Computed values

## tetragonal MnFeAu₄Ga₂ (P4/mmm, No. 123)
MACE-MPA-0 (machine-learned potential) results
remark: doubtful: it relaxed to a cell whose proportions differ from the given one's by over 8%
elastic modulus C11: 164.6 GPa
elastic modulus C12: 77.44 GPa
elastic modulus C13: 112.8 GPa
elastic modulus C33: 123.5 GPa
elastic modulus C44: 36.26 GPa

## Zr4NiPd3Bi4 (Fmm2)
PET-OMat-S (machine-learned potential) results
remark: doubtful: it includes the strain energy of another functional's geometry
E_form: -0.4 eV per atom

## GaAl3N2As2 (Cm), -0.5% biaxial strain in the (010) plane
r2SCAN meta-GGA results
atomic volume: 16 A^3/atom

## rhombohedral MgCu₃S₂Se₂ (R3m, No. 160)
HSE06 hybrid DFT results
remark: doubtful: it includes the strain energy of another functional's geometry
E_form: -0.3 eV per atom

## FeInPb (Ima2)
MACE-MPA-0 (machine-learned potential) results
E_form: 0.2 eV per atom

## tetragonal Cs₃ReO₄ (I4̄2m, No. 121)
r2SCAN meta-GGA results
E_form: -1.8 eV per atom

## cubic NaNbO₃ (Pm3̄m, No. 221), at a pressure of 8 GPa
WC results
remark: doubtful
hole conductivity effective mass (directional harmonic mean): 1.554 m₀

## rhombohedral LuSF (R3̄m, No. 166), +2.25% [0001]/[112̄0] shear strain
PET-OMat-S (machine-learned potential) results
elastic strain energy: 0.792 meV/atom
shear stress: 0.620 GPa

## RuPtAgAl (F-43m)
DFT-LDA results
total magnetic moment per atom: 0.1 Bohr magnetons per atom

## Co2Pt (Cmcm), -3.6% uniaxial strain along [100], other dimensions held
DFT (PBEsol) results
nearest-neighbor distance averaged over all atoms: 2.491 Å
minimum first-shell distance around Co: 2.491 Å
first-shell Co bond distance (max.): 2.636 Å

## SrCaMg4Cu4 (P-1)
PET-OMat-S (machine-learned potential) results
bulk modulus B0: 40 GPa

## trigonal Mg₃S₂Te (P3̄m1, No. 164), ε_[112̄0] = -2%, uniaxial
HSE06 hybrid DFT results
average Poisson strain: 0.475 %

## Sc2AsSb (R-3m)
rMS-RPBEl results
remark: doubtful: it includes the strain energy of another functional's geometry
relative energy E_rel (reference: P4/mmm ordering): -49.17 meV/atom

## tetragonal NiPd₂Fe (P4/mmm, No. 123), biaxial ε∥ = +1%, (001) plane
HSE03 results
calculated band gap Eg: 0.0 eV

## triclinic C₁₀H₁₈Br₂N₄S₂Sn (P1̄, No. 2)
r2SCAN+rVV10 results
remark: doubtful: the cell's symmetry or starting geometry may have kept it from a lower structure
electron band mass: 3.32 m₀

## tetragonal Au₂AgSn (P4/mmm, No. 123)
HSE06 hybrid DFT results
E_form: -0.1 eV per atom

## rutile MgF₂ (P4₂/mnm, No. 136), biaxial ε∥ = -3%, (001) plane
r2SCAN meta-GGA results
elastic strain energy: 14.23 meV/atom
half-trace of the in-plane stress tensor (compression negative): -6.812 GPa

## NbRuFeIn (F-43m), +3% biaxial strain in the (001) plane
LAK results
elastic strain energy: 28.78 meV/atom
half-trace of the in-plane stress tensor (compression negative): 9.579 GPa

## rhombohedral K₄CdAsP (R3m, No. 160)
DFT (PBEsol) results
electron band mass: 0.25 m₀

## CdIrF6 (R-3), on the lattice of HgIrF6
r2SCAN meta-GGA results
elastic modulus C44: 25.69 GPa
maximum site-projected spin moment: 0.604 μB
Poisson's ratio (Hill): 0.273
vL (polycrystal): 2.601 km s⁻¹
shear sound speed (polycrystalline): 1.454 km s⁻¹
ΘD (elastic): 198.6 K

## tetragonal CsLi₂Cl₃ (P4̄m2, No. 115), in the unit cell of CsLi₂Br₃
HSE06 hybrid DFT results
electron band mass: 0.45 m₀

## monoclinic PtCu₅ (C2/m, No. 12)
DFT (PBEsol) results
electronic density of states near the Fermi level (within about 0.2 eV): 0.328 states/eV per atom

## monoclinic ZrTaSnSe₆ (Cm, No. 8)
r2SCAN+rVV10 results
calculated band gap Eg: 0.0 eV

## orthorhombic AgCu₂ (Cmcm, No. 63)
DFT (PBEsol) results
electronic density of states near the Fermi level (within about 0.2 eV): 0.313 states/eV per atom
arithmetic mean of the Voigt and Reuss shear moduli: 32.70 GPa
E_VRH: 91.14 GPa
Poisson's ratio (Hill): 0.394
vL (polycrystal): 4.350 km s⁻¹
shear sound speed (polycrystalline): 1.821 km s⁻¹

## orthorhombic InSb (Cmcm, No. 63)
OFR2 results
atomic volume: 28 A^3/atom
lab value: InSb (F-43m): volume 33.85 Å³/atom (diffraction)

## rhombohedral C₆F₁₅P (R3̄, No. 148)
optB86b-vdW results
calculated direct band gap: 4.934 eV

## rhombohedral TaCr₃S₈ (R3̄m, No. 166), FM configuration
DFT (PBEsol) results
total magnetic moment per atom: 0.6 Bohr magnetons per atom

## Tl2RhF6 (Fm-3m)
r2SCAN meta-GGA results
length of lattice vector a: 8.467 Å
volumetric mass density: 6.847 g/cm^3
nearest-neighbor distance averaged over all atoms: 2.161 Å
minimum first-shell distance around Rh: 1.922 Å
first-shell Rh bond distance (max.): 1.922 Å

## orthorhombic Co₄Ni₅Pt (Amm2, No. 38)
DFT (PBEsol) results
total magnetic moment per atom: 1.0 Bohr magnetons per atom

## trigonal HfNbCSi (P3̄m1, No. 164)
PET-OMAD-S (machine-learned potential) results
bulk modulus B0: 177 GPa

## orthorhombic Li₂CdGeSe₂Te₂ (Ama2, No. 40)
DFT (PBEsol) results
relative energy E_rel (reference: Fmm2 ordering): 93.89 meV/atom

## TiRh (P4/mmm), +3% shear strain between [100] and [001]
DFT (PBEsol) results
electronic density of states near the Fermi level (within about 0.2 eV): 1.218 states/eV per atom
mean Fermi speed: 3.536 10⁵ m/s
elastic strain energy: 2.015 meV/atom
shear stress: 1.619 GPa